First-principles data

DFT (r2SCAN) run on Ba₂SiSe₂S₃ [Cm, No. 8] finished: average volume per atom = 28.8 Å^3/atom
DFT (r2SCAN) run on Co2PdNi4 [R-3m] finished: average volume per atom = 11.3 Å^3/atom
MACE-MPA-0 (machine-learned potential) run on Hf₂AsP [R-3m, No. 166] finished: average volume per atom = 18.7 Å^3/atom
DFT (r2SCAN) run on cupric oxide [I4/m, No. 87] finished: average volume per atom = 11.3 Å^3/atom; vs experiment: CuO (C2/c): volume = 10.13 Å³/atom (diffraction)
r2SCAN+D3(BJ)-ATM+SOC run on Ca2BiF [P4/nmm] finished: average volume per atom = 23.8 Å^3/atom
DFT (PBEsol) run on Ag3Cu2Pt2 [Fmmm] finished: average volume per atom = 14.6 Å^3/atom
DFT (PBEsol) run on SrSc₄Ni₅ [P4/mmm, No. 123] finished: average volume per atom = 16.5 Å^3/atom
DFT (PBEsol) run on SrYCuSTe₂ [Cmcm, No. 63] finished: average volume per atom = 25.3 Å^3/atom
SevenNet-0 (machine-learned potential) run on SrO₃ [Aea2, No. 41] (remark: doubtful: it relaxed to a cell whose proportions differ from the given one's by over 8%) finished: average volume per atom = 14.8 Å^3/atom
DFT (r2SCAN) run on Si₅Ge₃Sn₂ [Cm, No. 8] finished: average volume per atom = 23.4 Å^3/atom
PET-OMat-S (machine-learned potential) run on La₇NdRh₂Ag₆ [Fmm2, No. 42] finished: average volume per atom = 27.6 Å^3/atom
PET-OMat-S (machine-learned potential) run on Sc₄Ni₂ZnGa [R-3m, No. 166] finished: average volume per atom = 17.4 Å^3/atom
MACE-MPA-0 (machine-learned potential) run on ZnInSn [F-43m, No. 216] finished: average volume per atom = 25.3 Å^3/atom
DFT (r2SCAN) run on B2Si2Ge2AsP [P-4] finished: average volume per atom = 16.5 Å^3/atom
DFT (PBEsol) run on Ba2Cu2PSb [Amm2] finished: average volume per atom = 25.5 Å^3/atom
DFT (PBEsol) run on Cu₄MnTeSe₃ [Cm, No. 8] finished: average volume per atom = 19.5 Å^3/atom